With r2SCAN+rVV10, we obtain for Zr10Al3Sb3 (P-62m) a calculated band gap of 0.00 eV.
Calculations on Ac3AlS6 (Cmc21) with TASK yield a calculated excess of the least direct gap over the band gap in TASK of 0.00 eV.
Calculations on CaDyZn17 (R3m) with r2SCAN yield an energy of formation of -0.24 eV/atom.
With r2SCAN+U+rVV10, we obtain for Ni7O8(100) (Fm-3m) a semilocal electron affinity of 4.48 eV and a semilocal ionisation energy of 5.88 eV.
With HSE06+D3, we obtain for MgIn2Te2Se2 (P-3m1) a volume of 29.3 Å³/atom.
With r2SCAN, we obtain for Pd15InB8 (Cm) a volume of 13.0 Å³/atom.
With r2SCAN, we obtain for Mn3Fe9Co (P1) a bulk modulus of 131 GPa.
Calculations on manganese tungsten oxide (P2/c) with r2SCAN+U+rVV10 yield a shear modulus of 58 GPa and a Young's modulus of 153 GPa.
Calculations on A15 Nb3Os (Pm-3n) with PBEsol yield a shear modulus of 95 GPa and a Young's modulus of 253 GPa.
Calculations on ZrGeTe4 (Cmc21) with r2SCAN+D4 yield a mean surface energy of the equilibrium shape of 0.29 J/m².
Calculations on In3AsTeSe2 (Cm) with DD-RSH-CAM with spin-orbit coupling yield a calculated band gap of 1.32 eV.
Calculations on BaSnSi3O9 (P-6c2) with HSE06 yield a volume of 13.9 Å³/atom. Experiment gives it a volume of 13.77 Å³/atom (diffraction).
Calculations on HfNb2C2 (Immm) with r2SCAN yield a surface energy of the lowest termination of the easiest face of 2.19 J/m² and a work function of the lowest termination of the easiest face of 3.85 eV.
With r2SCAN+rVV10, we obtain for B2S2O9 (C2) a shear modulus of 42 GPa and a Young's modulus of 94 GPa.
Calculations on beta-gallia(100) (C2/m) with HSE06, as a correction to r2SCAN+rVV10 yield an ionisation energy by HSE06 of 8.07 eV and an electron affinity by HSE06 at the most stable face of 3.82 eV. In experiments on the (100) surface of Ga2O3 (C2/m), the electron affinity is 4 eV (single crystal, (100) face, photoemission spectroscopy).
Calculations on a neutral vacant tellurium site (Va_Te) in Cd4TeSe3 (Pmm2) with r2SCAN+rVV10 yield a change of the net moment by a vacancy of 0.00 μB.